Computed values

According to PBE0, InBa2NbO6 in P4/mmm (at 1.5 GPa) has a calculated minimum direct band gap of 3.476 eV.
According to r²SCAN+SOC, trigonal Ga3SbN4 in P3m1 (constrained to the Ga3AlN4 lattice) has a DOS at the Fermi level of 0.171 states/eV per atom.
According to DFT-PBE, orthorhombic NaCoF4 in Cmmm (-1% isotropic strain within the (001) plane) has a total magnetic moment per atom of 0.67 Bohr magnetons per atom.
At the MACE-MPA-0 (machine-learned potential) level, Cd4Hg2SeTe5 in P3m1 (+2.4% biaxial strain in the (0001) plane) shows a V/N of 36.9 A^3/atom.
At the DFT-r2SCAN level, K2NiF4-type C2S (+2% biaxial strain in (110), no Poisson relaxation) shows a m_e* of 0.64 m_0.
According to SevenNet-0 (machine-learned potential), orthorhombic In3PAsSb in Imm2 has a V/N of 30.6 A^3/atom.
According to AM05, cubic Fe2RuGa in Fm-3m has a calculated energy gap of 0.00 eV.
At the PBE+U level, CsFeAlF6 in Imma shows a total magnetic moment per atom of 0.00 Bohr magnetons per atom.
According to DFT-PBEsol, monoclinic Cs2Cu2Cl3Br3 in Cm (uniaxial [010] strain of -0.8%) (remark: doubtful) has a total magnetic moment per atom of 0.19 Bohr magnetons per atom.
According to DFT (LDA), rhombohedral NaLiTaVO6 in R3 (+2.4% isotropic strain within the (11-20) plane) has a V/N of 10.6 A^3/atom.
According to DFT-HSE06, trigonal PbAs2O6 in P-31m (at p = 10 GPa) has a calculated minimum direct band gap of 4.058 eV.
According to DFT-PBE, tetragonal ZrNbO4 in P4/mmm has a density of electronic states g(E) within roughly 0.2 eV on either side of the Fermi level of 0.726 states/eV per atom.
At the AM05 level, rhombohedral HfZr3C3N in R3m (remark: doubtful: it includes the strain energy of another functional's geometry) shows an enthalpy of formation of -1.19 eV per atom.
At the DFT-PBEsol level, CaCd2Sb2 in P-3m1 (on the lattice of CaMg2Sb2) shows a mean distance to the closest neighbouring atom of 2.931 angstrom and a mean distance between the cadmium site and the 4 closest atoms of 2.887 angstrom.
At the PW91 level, rhombohedral Li16Ta2N8O in R-3 (remark: doubtful: it includes the strain energy of another functional's geometry) shows an enthalpy of formation of -0.95 eV per atom.
According to DFT-PBEsol, gamma-TiAl in P4/mmm has a mass density of 3.938 g/cm3, a mean distance to the closest neighbouring atom of 2.795 angstrom, a cell length a of 2.795 angstrom, a unit-cell edge length c of 4.039 angstrom and a mean distance between the titanium site and the 12 closest atoms of 2.816 angstrom. Experimentally, TiAl (tetragonal P4/mmm) has a = 2.831, c = 4.067 Å (phase in multiphase Ta-doped Ti-Al alloy, XRD Rietveld refinement). Experimentally, TiAl (γ, tetragonal, P4/mmm) has a density of 3.84 g/cm³.
At the MACE-MPA-0 (machine-learned potential) level, cubic Ru2Ni in Fm-3m shows a softest optical mode frequency at q = 0 (negative if unstable) of 126.0 cm-1.
According to SevenNet-0+D3(BJ) (machine-learned potential), monoclinic Sc2Cd3SnO8 in Cm (uniaxial [001] strain of +1%) has a total energy per atom referenced to zero strain of 0.381 meV/atom and a uniaxial stress (tension positive) of 0.889 GPa.
According to PBE0@PBE, rhombohedral BaHgF4 in R-3m has a calculated energy gap of 5.08 eV.
According to PW91, Y4Pd4AlBi in P4/m (+3% uniaxial strain along [100]) (remark: doubtful) has a total energy per atom referenced to zero strain of 4.988 meV/atom.
At the DFT-PBEsol level, LiTi2O4 spinel (-1.5% isotropic strain within the (001) plane) shows a V/N of 10.3 A^3/atom. Experiment gives unstrained LiTi2O4 (Fd-3m) a volume of 10.55 Å³/atom (diffraction).
According to PET-OMat-S (machine-learned potential), NiSbSe4 in P2/m (remark: doubtful: it relaxed to a cell whose proportions differ from the given one's by over 8%) has an enthalpy of formation of -0.16 eV per atom.
According to rev-vdW-DF2, rhombohedral C (carbon) in R-3m has a V/N of 9.0 A^3/atom. When C (Fd-3m) is measured, the volume is 5.67 Å³/atom (303 K, diffraction).
According to LDA+U, CuGaSi2O6 in C2/c has a calculated energy gap of 2.47 eV.
At the MACE-MPA-0 (machine-learned potential) level, palmierite-type Ba3Nb2O8 in R-3m (+1.5% uniaxial strain along [1-100]) shows a V/N of 18.5 A^3/atom. As measured, unstrained Ba3Nb2O8 (R-3m) has a volume of 17.29 Å³/atom (diffraction).
According to DFT-PBEsol, monoclinic Y2TaNbO8 in C2 (-2% isotropic strain within the (001) plane) has a maximum first-shell Y–neighbour separation r_max of 2.399 angstrom and an out-of-plane strain ε_⊥ for the (001) orientation of 1.836 %.
At the PET-OMat-S (machine-learned potential) level, rhombohedral HfZr4N5 in R-3m (+1% isotropic strain within the (0001) plane) shows a V/N of 12.2 A^3/atom.
According to DFT-r2SCAN, orthorhombic PtPdSi2 in Pmc2_1 (uniaxial [001] strain of -1%) has a maximum first-shell Pd–neighbour separation r_max of 2.930 angstrom and a mean ε_trans of 0.303 %.
At the DFT-PBE level, zincblende cadmium sulphide in F-43m (remark: doubtful) shows an ε(0) of 10.3. In the lab, CdS (P63mc) shows a static permittivity of 9.53 (single crystal, SAW substrate).
At the GFN1-xTB (tight binding) level, monoclinic W2S3Se in Cm (-2% isotropic strain within the (100) plane) shows a total energy per atom referenced to zero strain of 10.34 meV/atom and a ⟨σ_∥⟩ (tension positive) of -4.974 GPa.
According to PBE+D2, SnGe7 in P-43m (remark: doubtful: it includes the strain energy of another functional's geometry) has an enthalpy of formation of 0.03 eV per atom.
According to HSE06@PBE, orthorhombic Na3LiZn2S4 in Imm2 (at p = 20 GPa) has a calculated minimum direct band gap of 3.126 eV.